Calculated properties

crystal	space group	case	method	average volume per atom [Å³ per atom]	observed
Li2MgGeSe2S2	C2, No. 5	-	PET-OMat-S+D3(BJ) (machine-learned potential)	21.8	-
InGaY2N4	R3m	+1.2% uniaxial strain along [11-20]	DFT-PBEsol	15.7	-
rock-salt TiC	Fm-3m, No. 225	+1% [111] uniaxial strain	TM	10.2	unstrained TiC (Fm-3m): volume = 10.13 Å³/atom (diffraction)
Ta5VCN5	P3m1	-	SevenNet-0 (machine-learned potential)	10.8	-
BiSbSeTe2	C2/m, No. 12	-	rVV10	33.2	-
Cs2K2Mg4SbP3	I4mm, No. 107	-	DFT-PBEsol	28.6	-
IrO2	P42/mnm, No. 136	-1.5% [001] uniaxial strain	SevenNet-0 (machine-learned potential)	11.0	unstrained IrO2 (P42/mnm): volume = 10.68 Å³/atom (diffraction)
Zn3Ag3Al2	P-62m, No. 189	-	DFT-PBEsol	15.9	-
β-Mg2Si	-	+1% isotropic strain within the (001) plane	DFT (LDA)	20.8	unstrained Mg2Si (Fm-3m): volume = 21.22 Å³/atom (diffraction)
Al4Ga2SbAs5	R3	-	DFT (LDA)	23.2	-
Y3Lu3Ru4In2	I4/mmm, No. 139	-	DFT-HSE06	21.3	-
MgLa2SnO6	R-3, No. 148	+0.8% [0001] uniaxial strain	DFT-PBEsol	12.8	-
Sr3V2O8	R-3m	-3% biaxial strain in the (10-10) plane	r2SCAN+SOC	13.6	unstrained Sr3V2O8 (R-3m): volume = 14.10 Å³/atom (diffraction)
Al5NAs2PSb	Cm	-	vdW-DF-C09	20.7	-
BaSr3Ni4Si4	I4mm	-	optPBE-vdW	24.3	-
Mg2SnZn2O5	R3m	-	HSEsol+SOC	12.6	-
ZrBiSe	Immm, No. 71	-	r2SCAN+SOC	25.0	-
CuAgSn8	C222	-	DFT-HSE06	24.8	-
KHS	P1, No. 1	-	DFT-HSE06	21.9	-
VOsPt2	P4/mmm, No. 123	-	DFT-r2SCAN	14.3	-
SrRu2O6	P-31m, No. 162	-3% isotropic strain within the (0001) plane	DFT-HSE06	13.3	-
thortveitite (Sc2Si2O7)	C2/m	+1.5% biaxial strain in the (100) plane	DFT-HSE06	11.7	unstrained Sc2Si2O7 (C2/m): volume = 11.47 Å³/atom (diffraction)
ε-Ag3Sn	Pmmn	+1.5% uniaxial strain along [010]	r2SCAN+SOC	18.9	unstrained Ag3Sn (Pmmn): volume = 18.49 Å³/atom (diffraction)
AgGaSTe	I212121, No. 24	-	HISS	25.7	-
Ge3Si	P3m1, No. 156	-1% isotropic strain within the (0001) plane	GFN1-xTB (tight binding)	23.4	-
SnGe	C2/m, No. 12	-	PET-OMat-S (machine-learned potential)	29.9	-
CuAu2AgIn	P3m1	-	SevenNet-0 (machine-learned potential)	19.4	-
BaSrCo2Ga2Sn4	Amm2, No. 38	-	PET-OMat-S (machine-learned potential)	23.9	-
BaCa2Al	P4/mmm	-	DFT (LDA)	33.5	-
CaCAs2	R-3m, No. 166	-	DFT-r2SCAN	30.1	-
PdCu4	I4/m	-	DFT-r2SCAN	12.2	PdCu4 (P42/m): volume = 12.44 Å³/atom (diffraction)
Rb2AuBr	Cmcm, No. 63	-	r2SCAN+SOC	39.2	-